Calculations on ordered Sn₀.₂Si₀.₈C (space group R3m) with GGA-PBE yield a cell volume per atom of 11.6 Å³ per atom. Calculations on TiPtTe₄ (space group P2/m) (pressurized to 4 GPa) with PBE+D3(BJ) yield a magnetization M of 0.02 μB/atom. With GGA-PBEsol, we obtain for ordered PbHf₀.₅Zr₀.₅O₃ (space group R3m) an orientationally averaged effective hole mass (harmonic average) of 0.838 m0, a VRH shear modulus G of 60.73 GPa, a Young's modulus (Voigt–Reuss–Hill average) of 158.9 GPa, a stiffness matrix element C11 of 246.9 GPa and a stiffness matrix element C12 of 106.8 GPa. Calculations on Al₂NP (space group P6̄m2) with rVV10 yield a bulk elastic modulus of 61 GPa. With GGA-PBEsol, we obtain for gallium tantalate (space group P2/c) (in the InTaO₄ lattice) an average nearest-neighbour interatomic distance of 1.991 Å and a mean distance between the gallium site and the 6 closest atoms of 2.103 Å. In experiments on LaRu3Si2 (P6/mmm), a = 5.676, c = 3.558 Å (powder XRD at room temperature). Calculations on LaRu₃Si₂ (space group P6/mmm) with GGA-PBE yield a lattice constant a of 5.701 Å, a c of 3.593 Å, a theoretical density of 8.183 g/cc, an average nearest-neighbour interatomic distance of 2.579 Å, a minimum distance from Ru to its nearest neighbors of 2.436 Å and a largest Ru–ligand distance in the first coordination shell of 2.436 Å. Calculations on WCo₃PtNi₃ (space group P4̄m2) (-1% axial strain in the [110] direction) with r²SCAN yield a cell volume per atom of 11.8 Å³ per atom. With DFT-LDA, we obtain for SnCdSeTe (space group R3m) (in the SnGeSeTe lattice) a wavenumber of the lowest-lying optical phonon at the Brillouin zone centre (negative if imaginary) of 68.48 1/cm. Calculations on ScZn₃B (space group Pm3̄m) with r²SCAN yield a theoretical density of 5.722 g/cc, an average nearest-neighbour interatomic distance of 2.264 Å, a lattice constant a of 4.181 Å and a mean distance between the zinc site and the 2 closest atoms of 2.091 Å. Calculations on TiSiO4 (space group I41md) (+1.5% biaxial strain in the (100) plane) with MACE-MPA-0 (machine-learned potential) yield a cell volume per atom of 9.5 Å³ per atom. With GW (G₀W₀@PBE), we obtain for ordered GaTe₀.₅Se₀.₂₅S₀.₂₅ (space group P3m1) (-2.4% equibiaxial strain in (0001)) a calculated Eg^dir of 0.990 eV. Calculations on orthorhombic NiGe (space group Pnma) (+2% biaxial strain in the (001) plane) with WC yield a near-Fermi-level density of states (DOS, window half-width ≈ 0.2 eV) of 0.306 states/eV per atom. With GGA-PBE, we obtain for Pb₂AlTaO₆ (space group P4/mmm) (biaxially strained by +1% in the (001) plane, cell otherwise fixed) (remark: without LO-TO splitting) a highest phonon wavenumber at q = 0 (without LO–TO splitting) of 698 1/cm. Calculations on PtNi₃Ge₄ (space group P4/mmm) with DFT-LDA yield a near-Fermi-level density of states (DOS, window half-width ≈ 0.2 eV) of 0.537 states/eV per atom. With r²SCAN, we obtain for PbSnC₂ (space group P3m1) (remark: doubtful) a stiffness matrix element C44 of 64.27 GPa, a ν_VRH of 0.239, a vL (polycrystal) of 5.026 km s⁻¹, a vt (polycrystal) of 2.945 km s⁻¹ and a Debye temperature derived from elastic moduli of 376.1 K. With PBE+U, we obtain for Ni₂SeO₄ (space group P4₁22) a magnetization M of 0.00 μB/atom.